First-principles data

| compound | symmetry | system | expt. | theory | result |
|---|---|---|---|---|---|
| RbOs2O6 beta-pyrochlore | - | - | - | r2SCAN+D3 | formation energy per atom -1.34 eV per atom |
| AuBe5-type ZrNi5 | F-43m | - | - | r2SCAN+D3 | volume 12.1 A^3/atom |
| cubic NaClO3 | - | - | formation enthalpy -358.7 kJ/mol (298 K) | PET-OMat (a learned potential that was trained on PBE), at its own relaxed structure and not DFT's | formation energy per atom -0.66 eV per atom |
| mixed-valence perovskite CsAuCl3 | - | using the r2SCAN-rVV10 relaxed structure | - | r2SCAN+rVV10's gap plus its shift to 300 K, by r2SCAN's harmonic phonons, and in part a learned potential's expansion of a structure that it relaxed and DFT didn't | calculated bandgap 0.61 eV |
| α-Co | P63/mmc | - | bulk modulus 189.8 GPa (hexagonal, single crystal, 298 K, adiabatic, from single-crystal elastic constants, Voigt average) | PBEsol, Reuss's bound at 300 K, on the crystal relaxed again in that | bulk modulus B0 233 GPa |
| rutile-type NiF2 | - | - | ordered moment 2 μB (rutile, for Ni) | GGA-PBEsol | Ni spin magnetic moment ms 1.56 μB |
| Bi2O2Se | I4/mmm | - | - | GGA-PBE | calculated smallest direct band-gap energy Eg,dir 1.32 eV |
| CsYCdSe3 | Cmcm | - | a = 4.239, b = 15.819, c = 11.064 Å (153 K, diffraction, on the paper's own axes) | r²SCAN | cell parameter a 4.277 angstrom; unit cell dimension b 16.127 angstrom; unit-cell edge length c 11.170 angstrom |
| scheelite SrWO4 | I41/a | - | - | HSE06+D3 | calculated bandgap 6.17 eV |
| LuCd4O(BO3)3 | Cm | - | - | B3LYP | calculated smallest direct band-gap energy Eg,dir 4.03 eV |
| Heusler Mn2VGa | - | - | saturation moment per atom 0.415 μB (L2_1) | SCAN | magnetic moment per atom 1.13 μB/atom |
| CePt2 | Fd-3m | - | - | revTPSS | volume 18.8 A^3/atom |